{"formula": "copper indium diselenide", "sg": "R-3m, No. 166", "case": "-1.5% biaxial strain in the (0001) plane", "lab value": "unstrained CuInSe2 (I-42d): volume 24.26 Å³/atom (diffraction)", "xc": "HISS", "cell volume per atom [Å³/atom]": 20.0}
{"formula": "alpha-titanium aluminum carbide 312", "case": "-2% biaxial strain in the (11-20) plane", "xc": "TM", "cell volume per atom [Å³/atom]": 12.2}
{"formula": "Mo2V2C3", "sg": "R3m", "case": "at 12 GPa", "xc": "r2SCAN meta-GGA", "cell volume per atom [Å³/atom]": 10.1}
{"formula": "Ru3OsTe4Se4", "sg": "C2/m, No. 12", "case": "+1.5% uniaxial strain along [100]", "xc": "MACE-MPA-0 (machine-learned potential)", "cell volume per atom [Å³/atom]": 21.5}
{"formula": "SrIrO3", "sg": "Imma, No. 74", "xc": "DFT (PBEsol)", "cell volume per atom [Å³/atom]": 12.1}
{"formula": "C14H9I", "sg": "Pnma, No. 62", "case": "at 6 GPa", "lab value": "C14H9I (Pnma) at ambient pressure: volume 11.48 Å³/atom (293 K, diffraction)", "xc": "rVV10", "cell volume per atom [Å³/atom]": 9.1}
{"formula": "DyTiFe11C", "sg": "Imm2, No. 44", "xc": "DFT (PBE)", "cell volume per atom [Å³/atom]": 12.4}
{"formula": "Sn3S2Se4", "sg": "P3m1, No. 156", "xc": "r²SCAN+D3(BJ)", "cell volume per atom [Å³/atom]": 25.2}
{"formula": "Ti5Pt3Ni2Ge5", "sg": "C2, No. 5", "xc": "DFT (PBEsol)", "cell volume per atom [Å³/atom]": 16.2}
{"formula": "Pb5MgSe3Te3", "sg": "P3m1, No. 156", "case": "-4.5% biaxial strain in the (11-20) plane", "xc": "r2SCAN meta-GGA", "cell volume per atom [Å³/atom]": 29.1}
{"formula": "SrZrNi2Sb2", "sg": "R3m, No. 160", "xc": "r2SCAN meta-GGA", "cell volume per atom [Å³/atom]": 22.2}
{"formula": "Pd2AuAgSn4", "sg": "P-3m1", "case": "+1% uniaxial strain along [0001]", "xc": "HSE06 hybrid DFT", "cell volume per atom [Å³/atom]": 21.5}
{"formula": "C6Al2Cl10N2S4", "sg": "P-1, No. 2", "case": "+1% uniaxial strain along [001]", "lab value": "unstrained C6Al2Cl10N2S4 (P-1): volume 22.63 Å³/atom (293 K, diffraction)", "xc": "r²SCAN+D3(BJ)", "cell volume per atom [Å³/atom]": 21.9}
{"formula": "IrCo2NiGa4", "sg": "R-3m, No. 166", "xc": "HSE06 hybrid DFT", "remark": "doubtful", "cell volume per atom [Å³/atom]": 12.9}
{"formula": "SrCu2GeSb2", "sg": "P-3m1, No. 164", "case": "-1% biaxial strain in the (0001) plane", "xc": "r2SCAN meta-GGA", "cell volume per atom [Å³/atom]": 22.6}
{"formula": "Au2In4Sn", "sg": "I4mm, No. 107", "case": "-1.2% uniaxial strain along [001]", "xc": "PET-OMat-S (machine-learned potential)", "cell volume per atom [Å³/atom]": 24.7}